Computed values

Q: What does PET-OMat-S (machine-learned potential) give for CsK3Cl4 in R-3m?
A: The mean atomic volume is 35.2 Å³/atom.

When GaAl3O6 (alloy, R-3c) is measured, the band gap is 7.88 eV (film, XPS energy-loss onset).
Q: What does HSE03 give for GaAl3O6 in R3?
A: The calculated widest band gap in the vicinity of the Fermi level is 6.845 eV and the calculated E_LUMO − E_HOMO is 6.845 eV.

Task: estimate the optB88-vdW result for a 2D form of 3R-niobium(IV) sulfide (3 monolayers).
Answer: work function Φ 6.33 eV

Experiment gives NiTeSe (kitkaite, P-3m1) a density of 7.19 g/cm³ (from lattice constants, X-ray).
Q: What does GGA-PBEsol give for NiTeSe in P3m1?
A: The lattice parameter along the a axis is 3.696 Å, the cell parameter along the c axis is 4.905 Å, the D_calc is 7.593 g/cm^3, the average distance from each atom to its closest neighbor is 2.457 Å and the shortest interatomic distance is 2.421 Å.

Task: estimate the GGA-PBE result for HfZrTiSiO8 in Imm2.
Answer: electron effective mass m* 1.34 m_0

Task: estimate the revPBE+D3(BJ) result for a (110)-oriented surface of zinc-blende indium mononitride (t_film = 5.3 Å).
Answer: ionization potential 4.99 eV

Q: What does GGA-PBE give for the (001) surface of ε-Ag3Sn in Pmmn (15.8 Å film)?
A: The average distance from each atom to its closest neighbor is 2.953 Å, the z_max − z_min of the slab's atomic positions is 13.92 Å and the shortest interatomic distance is 2.890 Å.

Q: What does GGA-PBEsol give for a 2D form of Nb4Se3S5?
A: The average distance from each atom to its closest neighbor is 2.484 Å, the vertical distance between the top and bottom atoms is 3.450 Å, the lattice parameter along the a axis is 6.691 Å, the cell parameter along the b axis is 11.56 Å, the average distance from S to its 3 nearest neighbors is 2.452 Å and the average distance from Se to its 3 nearest neighbors is 2.598 Å.

Task: estimate the GGA-PBE result for a (010)-oriented surface of HfTiN in Cmmm (t_film = 3.7 Å).
Answer: work function Φ 3.70 eV

Q: What does r²SCAN+D3(BJ) give for Br on the Cl site in alpha-beryllium dichloride (substitution level 1/20)?
A: The energy of substitution is 0.55 eV.

Q: What does AM05 give for a neutral Ti-on-Ta antisite defect in TiTaN2 in P-3m1 (36-site supercell)?
A: The DOS near EF (about ±0.4 eV) is 0.542 states/eV per atom.

Measurements on the (311) surface of Cu (Fm-3m) find a work function of 4.42 eV ((311) face).
Q: What does GGA-PBE give for a (311)-oriented surface of fcc copper (t_film = 10.8 Å)?
A: The work function Φ is 4.07 eV.

Task: estimate the GGA-PBE result for a (11-20)-oriented surface of Li4CaMgSi2 in R3m (t_film = 6.7 Å) (remark: doubtful: it includes the strain energy of another functional's geometry).
Answer: surface energy 0.66 J m-2

In the lab, GaTe0.5Se0.5 (alloy, monoclinic, C2/m) shows a band gap of 1.8 eV (nanostructure, photoluminescence).
Task: estimate the PBEsol+D3 result for a sheet of Ga2TeSe in R3m (3 layers).
Answer: calculated lowest direct band-gap energy E_dir 0.685 eV

Q: What does GGA-PBE give for the (110) surface of MnFePtCo in P4mm (6.1 Å film)?
A: The magnetic moment is 2.25 μB/atom.

Task: estimate the TPSS result for HfTiGe2Si2 in C2.
Answer: DOS near EF (about ±0.4 eV) 0.335 states/eV per atom

Q: What does HSE06@PBE give for a (010)-oriented surface of Ge2N2O in Cmc2_1 (t_film = 8.8 Å)?
A: The calculated lowest direct band-gap energy E_dir is 2.905 eV.

Q: What does GGA-PBEsol give for the (101) surface of KInTe2 in I4/mcm (11.1 Å film)?
A: The average distance from each atom to its closest neighbor is 2.936 Å, the z_max − z_min of the slab's atomic positions is 9.415 Å and the shortest interatomic distance is 2.628 Å.

Q: What does LDA give for a neutral missing S atom (site 1 of 3) in a sheet of Hf2S3Se (36-atom supercell, referenced to the pure elements) (remark: doubtful: it includes the strain energy of another functional's geometry)?
A: The E_form is 3.85 eV.

Task: estimate the LDA result for a 2D form of PbO (plumbous oxide) in P4/nmm (3 monolayers).
Answer: ionization potential 4.55 eV

Q: What does GGA-PBE give for a (010)-oriented surface of Sb2SeTe2 in Cm (t_film = 8.4 Å)?
A: The ionization potential is 4.93 eV.

Task: estimate the WC result for a (001)-oriented surface of pyrite palladium diselenide (t_film = 6.2 Å) (remark: doubtful: it includes the strain energy of another functional's geometry).
Answer: surface energy 0.35 J m-2

Task: estimate the r²SCAN result for a neutral missing C atom in Hf2ZrCN2 in Imm2 (30-site supercell).
Answer: average outward relaxation of the first-neighbor shell around the defect 0.077 Å and greatest distance moved by any host atom 0.095 Å

Q: What does GGA-PBE give for a (100)-oriented surface of BAl2P2As in Imm2 (t_film = 9.2 Å)?
A: The E_vac − E_CBM is 4.54 eV.

Q: What does rVV10 give for a (10-10)-oriented surface of TiMoN2 in P-3m1 (t_film = 4.9 Å)?
A: The work function Φ is 4.52 eV.

Q: What does RPBE give for a neutral missing O atom (site 2 of 2) in YIn2AlO6 in R3 (40-atom supercell, referenced to the pure elements) (remark: doubtful: it includes the strain energy of another functional's geometry)?
A: The E_form is 4.14 eV.

Q: What does SCAN give for a neutral Ru vacancy in Ru in Fm-3m (27-atom cell, from the pure elements) (remark: doubtful: it includes the strain energy of another functional's geometry)?
A: The E_form is 2.70 eV.

Q: What does GGA-PBEsol give for Te on the Sb site in Al3As2Sb in Cm (substitution level 1/5)?
A: The lattice parameter along the a axis is 7.134 Å, the cell parameter along the b axis is 12.38 Å, the cell parameter along the c axis is 4.138 Å, the average nearest-neighbor distance at the 4-coordinate dopant site is 2.727 Å and the ΔV_atom/V_atom is -0.153 %.

Q: What does r²SCAN+D4 give for a (010)-oriented surface of monoclinic caustic soda in P2_1/m (t_film = 8.4 Å)?
A: The E_vac − E_CBM is 1.18 eV.

Q: What does GGA-PBE give for a (001)-oriented surface of RbSO2F (rubidium fluorosulfite) in P2_1/m (t_film = 20.4 Å) (remark: doubtful: it includes the strain energy of another functional's geometry)?
A: The surface energy is 0.18 J m-2.

Q: What does SevenNet-l3i5 (machine-learned potential) give for a (100)-oriented surface of O'3-sodium nickel dioxide in C2/m (t_film = 7.5 Å)?
A: The surface energy is 1.08 J m-2.

Task: estimate the SCAN result for a (100)-oriented surface of SiGeC2 in P-4m2 (11.0-Å-thick slab passivated with hydrogen) (remark: doubtful: it includes the strain energy of another functional's geometry).
Answer: surface energy γ relative to the bulk crystal and gas-phase H2 -0.236 J m-2